* B20 MnSi: vdW-DF2 volume per atom 12.2 Å³/atom [experiment: volume 11.82 Å³/atom (diffraction)]
* V3LiO8 (space group P21/m, monoclinic): optB88-vdW volume per atom 11.3 Å³/atom [experiment: volume 11.48 Å³/atom (diffraction)]
* cotunnite-type CaH2: revTPSS volume per atom 11.7 Å³/atom [experiment: volume 12.23 Å³/atom (293 K, diffraction)]
* tetragonal KBH4: PBE+D3 volume per atom 11.7 Å³/atom [experiment: volume 12.01 Å³/atom (diffraction)]